Calculated properties

LaAgSb2 (P4/nmm) by optB88-vdW => unit-cell parameter a 4.439 Å, c-axis length 10.912 Å [experimental value: a = 4.391, c = 10.848 Å (tetragonal ZrCuSi2-type, powder XRD)]
hexagonal close-packed rhenium by HSEsol => V/N 14.3 Å³ per atom [experimental value: volume 14.71 Å³/atom (diffraction)]
β-ferrous sulfate by optB88-vdW => V/N 11.9 Å³ per atom [experimental value: volume 11.81 Å³/atom (293 K, diffraction)]
c-silicon by LAK => single-crystal elastic constant C33 175 GPa, single-crystal elastic constant C44 88.6 GPa, single-crystal elastic constant C66 88.6 GPa [experimental value: C33 166.1 GPa (single crystal, sample axes, axes 1 and 2 not cube axes, laser ultrasonics group velocity), C44 79.59 GPa (diamond cubic, single crystal)]
zinc-blende InP (F-43m) by r2SCAN+rVV10 => optical dielectric constant 9.58 [experimental value: electronic permittivity 9.52 (300 K)]
TlPbI3 (Cmcm), on the r2SCAN+rVV10 structure by QSGW with the vertex => computed smallest valence-to-conduction band separation at the same k-point 3.61 eV [experimental value: band gap 2.25 eV (single crystal)]
SnP2S6 (R3) by BEEF-vdW => ΔEf -0.29 eV/atom
rubidium metaborate (R-3c) by optB86b-vdW => unit-cell parameter a 13.230 Å, c-axis length 7.553 Å [experimental value: a = 13.157, c = 7.743 Å (293 K)]
A15 trichromium silicide by r²SCAN => compression modulus 148 GPa
antifluorite magnesium germanide (Fm-3m) by MS2 => unit-cell parameter a 6.349 Å [experimental value: a = 6.378 Å]
sodium molybdate (Fd-3m) by r2SCAN+D3 => low-frequency dielectric constant 5.7 [experimental value: static permittivity 4.1 (ceramic, microwave, 13.394 GHz)]
cubic BAs (F-43m), on the r2SCAN structure by DD-RSH-CAM with spin-orbit coupling => computed energy band gap 1.73 eV [experimental value: band gap 1.82 eV (cubic (zinc blende), single crystal, 300 K, UV-visible absorption)]